{"formula": "Mo3Cu", "sg": "P2/m", "case": "lattice parameters set to Mo3Ag values", "xc": "HSE12s", "min. optical phonon freq. at Γ (imag. as negative) [1/cm]": 67.90}
{"formula": "MgSn2Bi2", "sg": "Cmc21", "xc": "r2SCAN meta-GGA", "remark": "doubtful: it relaxed to a cell whose proportions differ from the given one's by over 8%", "min. optical phonon freq. at Γ (imag. as negative) [1/cm]": 18.83}
{"formula": "Mn5Hg3S8", "sg": "P3m1", "xc": "AM05", "remark": "not the ground state", "computed bandgap [eV]": 0.00}
{"formula": "Hf3C2O", "sg": "P-3m1", "xc": "r2SCAN+D3(BJ)-ATM", "volume [Å^3/atom]": 12.3}
{"formula": "Ti2Pt", "sg": "I4/mmm", "xc": "EAM (force field)", "incompressibility [GPa]": 148}
{"formula": "LaYCo", "sg": "Immm", "case": "[100] axis strained uniaxially by +0.8%", "xc": "PET-OMat-S (machine-learned potential)", "volume [Å^3/atom]": 26.3}
{"formula": "Sr2IrH5", "sg": "I4mm", "case": "[001] axis strained uniaxially by +3.6%", "xc": "GW (G0W0 from HSE06)", "computed bandgap [eV]": 1.97}
{"formula": "AgCd2InS4", "sg": "I-42m", "xc": "r2SCAN meta-GGA", "min. optical phonon freq. at Γ (imag. as negative) [1/cm]": 42.05}
{"formula": "LuInSe2", "sg": "Amm2", "xc": "LDA+U", "computed bandgap [eV]": 0.00}
{"formula": "Mg2Si", "sg": "Fm-3m", "case": "under biaxial strain of +1% in the (111) plane", "measured": "unstrained Mg2Si (Fm-3m): volume 21.22 Å³/atom (diffraction)", "xc": "N12", "volume [Å^3/atom]": 20.2}
{"formula": "B1 NaBr", "case": "[110] axis strained uniaxially by -2%", "measured": "unstrained NaBr (Fm-3m): volume 26.65 Å³/atom (305 K, diffraction)", "xc": "r2SCAN meta-GGA", "volume [Å^3/atom]": 25.8}
{"formula": "Sn3S3Se2Te", "sg": "R3", "xc": "SCAN+rVV10", "ΔE_f [eV/atom]": -0.34}
{"formula": "NaCaAsO4", "sg": "I-4", "xc": "DFT (PBEsol)", "average electron effective mass [m_0]": 0.53}
{"formula": "B2AsSb", "sg": "R3m", "case": "under biaxial strain of +2.4% in the (0001) plane", "xc": "PBEsol on HSE06 bands with spin–orbit coupling", "remark": "doubtful", "directionally averaged hole mobility at room temperature [cm²/(V s)]": 2721, "300 K hole mobility in the direction normal to the strained plane [cm²/(V s)]": 1261}
{"formula": "Ta2InC", "sg": "P63/mmc", "xc": "SevenNet-0 (machine-learned potential)", "min. optical phonon freq. at Γ (imag. as negative) [1/cm]": 28.58}
{"formula": "CoSi", "sg": "Pnma", "case": "[010] axis strained uniaxially by -0.5%", "xc": "DFT (PBEsol)", "min. optical phonon freq. at Γ (imag. as negative) [1/cm]": 142.7}
{"formula": "TaMoAuPt", "sg": "Pmmm", "xc": "PBEsol+DMFT", "maximum long-time d-shell magnetic moment in the paramagnetic phase [μ_B]": 0.256, "largest unscreened (instantaneous) d-shell local moment [μ_B]": 1.758, "QP mass enhancement": 1.126}
{"formula": "TaCo3", "sg": "Fmmm", "xc": "MGGAC", "net magnetic moment μ [μB/atom]": 0.82}
{"formula": "Ga2AlAs3", "sg": "I-4m2", "case": "under biaxial strain of +1% in the (001) plane", "xc": "GFN1-xTB (tight binding)", "volume [Å^3/atom]": 23.4}
{"formula": "CuZnAl4", "sg": "I41/amd", "xc": "DFT (PBEsol)", "remark": "without LO-TO splitting", "ω_max(Γ) [1/cm]": 326}
{"formula": "Sc2Co2MnFeGe4", "sg": "C222", "xc": "r2SCAN meta-GGA", "remark": "not the ground state", "density [g/cm³]": 6.548, "avg. NN distance r_NN [angstrom]": 2.504, "lattice parameter a [angstrom]": 5.390, "b lattice parameter [angstrom]": 10.63, "lattice parameter c [angstrom]": 5.389, "average distance from Fe to its 4 nearest neighbors [angstrom]": 2.390}
{"formula": "ZrTaGa", "sg": "P4/nmm", "xc": "r2SCAN meta-GGA", "ρ_0 × λ (∥ c) [10⁻¹⁶ Ω m²]": 20.84}
{"formula": "Sc3Se2S2", "sg": "C2/m", "case": "+3% biaxial strain in the (001) plane, other dimensions held", "xc": "MACE-MPA-0 (machine-learned potential)", "strain energy [meV atom⁻¹]": 16.17, "average in-plane stress (tensile positive) [GPa]": 3.705}
{"formula": "CaZn2Si2", "sg": "I4/mmm", "xc": "DFT (PBEsol)", "volume [Å^3/atom]": 17.5}
{"formula": "MgTiTeO6", "sg": "P312", "xc": "r2SCAN meta-GGA", "ΔE_f [eV/atom]": -2.26}
{"formula": "In2O3", "sg": "R3m", "measured": "In2O3 (bcc, Ia-3): density 7.18 g/cm³", "xc": "r2SCAN meta-GGA", "density [g/cm³]": 6.830, "avg. NN distance r_NN [angstrom]": 2.127, "lattice parameter a [angstrom]": 3.513, "lattice parameter c [angstrom]": 18.94, "avg. 1NN shell distance (In site) [angstrom]": 2.180}
{"formula": "La4Ni2Zn2BC", "sg": "I4/mmm", "xc": "r2SCAN meta-GGA", "volume [Å^3/atom]": 21.8}
{"formula": "CaPdZn", "sg": "Imma", "xc": "r2SCAN meta-GGA", "N(E) within ~0.2 eV of E_F [states/eV per atom]": 0.507, "ħω_p (directional average) [eV]": 5.009, "⟨ρλ⟩ (orientational average) [10⁻¹⁶ Ω m²]": 12.40}
{"formula": "MnGa2S2Se2", "sg": "P1", "xc": "vdW-DF-cx+U", "net magnetic moment μ [μB/atom]": 0.71}
{"formula": "Cu2CaGeTe4", "sg": "I-42m", "case": "under biaxial strain of -0.8% in the (100) plane", "xc": "HSE03", "computed bandgap [eV]": 1.22}
{"formula": "Al2BP3", "sg": "Imm2", "xc": "DFT (PBEsol)", "lattice parameter a [angstrom]": 3.584, "b lattice parameter [angstrom]": 10.94, "lattice parameter c [angstrom]": 5.248, "density [g/cm³]": 2.546, "avg. NN distance r_NN [angstrom]": 2.113}
{"formula": "NbGe2", "sg": "I4/mmm", "xc": "PET-OMAD-S (machine-learned potential)", "second-order elastic constant C44 [GPa]": 123.4, "ν_VRH": 0.221, "longitudinal sound velocity v_l (polycrystalline) [km s⁻¹]": 5.660, "polycrystalline transverse sound velocity [km s⁻¹]": 3.387, "θ_D from the mean sound velocity [K]": 443.1}